{"formula": "TlLaMo2O8", "sg": "I-4", "xc": "HSE06 hybrid DFT", "theoretical bandgap energy [eV]": 3.05}
{"formula": "cristobalite-like BPO4", "xc": "r2SCAN meta-GGA", "mean sound velocity (Debye average) [km/s]": 5.34, "maximum sound velocity over all directions [km/s]": 8.10, "lowest elastic wave velocity along any direction [km/s]": 4.13, "polycrystalline acoustic impedance [MRayl]": 20.6, "κ_min (Cahill, 300 K) [W/m·K]": 1.50}
{"formula": "MgHfTaN3", "sg": "P-6m2", "xc": "r2SCAN meta-GGA", "total magnetic moment per atom [μB per atom]": 0.00}
{"formula": "Zn2Mg5Se7", "sg": "P3m1, trigonal", "xc": "r2SCAN+rVV10", "volume per atom [A^3/atom]": 21.2}
{"formula": "NiHf2", "sg": "I4/mcm, tetragonal", "xc": "r2SCAN meta-GGA", "volume per atom [A^3/atom]": 17.7, "expt.": "volume 17.95 Å³/atom (diffraction)"}
{"formula": "LaAsO4", "sg": "P6_222, hexagonal", "xc": "r2SCAN0", "heat of formation [eV atom⁻¹]": -2.63, "expt.": "LaAsO4 (P21/c): formation enthalpy -1556.9 kJ/mol (298 K)"}
{"formula": "PtMgO3", "sg": "R-3, rhombohedral", "xc": "r2SCAN meta-GGA", "ρ_calc [g/cm³]": 8.25, "energy above the lowest-energy combination of other phases [meV/atom]": 18, "atomization energy per atom [eV atom⁻¹]": 4.76}
{"formula": "tetragonal TiBaO3", "sg": "P4mm, tetragonal", "xc": "r2SCAN meta-GGA", "heat of formation [eV atom⁻¹]": -3.42, "expt.": "formation enthalpy -1659.8 kJ/mol (298 K)"}